Simulation summary

compound; space group; system; method; remark; result; lab value
hexagonal InAu2Sb; P-6m2; In(Sb)[0] defect, 32-atom cell, from the pure elements; HSE06 hybrid DFT; doubtful: it includes the strain energy of another functional's geometry; formation energy -0.50 eV; -
trigonal HfSnS2Se2; P3m1; Br(Se) defect (site 2 of 4), 1 in 16; rVV10; -; substitutional energy -0.79 eV; -
hexagonal MgAg3; P63/mmc; (0001) surface plane, 4.7 Å film; DFT (PBEsol); -; surface energy 0.94 J/m²; -
TiTa2Ru4Al; P4/mmm; (110) surface, 10.9 Å film; HSE06 hybrid DFT; -; density of states N(E) averaged over approximately EF ± 0.2 eV 0.335 states/eV per atom; -
rhombohedral HfSHBr; R3m; free-standing 2D crystal, 1 layer; DFT-LDA; -; CBM effective mass 2.10 m_e; -
orthorhombic Hf3Se; Cmcm; (110) surface plane, 10.1 Å film; DFT (PBEsol); -; theoretical band gap 0.00 eV; -
orthorhombic NiSn2; Pnma; (010) surface plane, 8.0 Å film; TM; -; density of states N(E) averaged over approximately EF ± 0.2 eV 0.568 states/eV per atom; -
perovskite SrIrO3; -; (001) surface plane, 11.0 Å film; HSE06 hybrid DFT; -; theoretical band gap 0.50 eV; bulk SrIrO3 (Pnma): band gap = 0 eV (a metal, no gap)
tetragonal PtCo2RuAl4; I4/mmm; -; r2SCAN meta-GGA; doubtful: the cell and its end members may not have kept one structure; enthalpy of mixing ΔH_mix from the P4/mmm end members PtCo3Al4 and PtRu3Al4 -20.79 meV atom⁻¹; -
MgScZr2; -; (110) thin film, about 9 Å thick, with Li for the outermost Mg; HSE06 hybrid DFT; -; theoretical band gap 0.00 eV; -
Mg4Pd2Sn5; P2/m; neutral Mg vacancy (next to 4 Pd), 33-atom cell; DFT (PBEsol); -; density of states N(E) averaged over approximately EF ± 0.4 eV 0.403 states/eV per atom; -
tetragonal MgRh4Zn2Ge; P4/mmm; Ni(Zn) defect (site 2 of 2), 1 in 8; r2SCAN meta-GGA; -; substitutional energy 1.34 eV; -
ZrPt2S6; C2/m; -; r²SCAN+D3(BJ); -; formation energy -0.92 eV/atom; -
cubic pyrochlore calcium pyrotantalate; -; Sb(Ca) defect, 1 in 8; r2SCAN meta-GGA; -; "theoretical widest gap in the density of states around EF 2.020 eV; theoretical HOMO-LUMO gap 0.000 eV"; -
trigonal HfSn4S2Se8; P3m1; -; DFT (PBEsol); doubtful: it includes the strain energy of another functional's geometry; formation energy -0.51 eV/atom; -
monoclinic Zr2Pt2Ga; C2/c; (010) surface plane, 5.6 Å film; DFT (PBEsol); -; density of states N(E) averaged over approximately EF ± 0.2 eV 0.836 states/eV per atom; -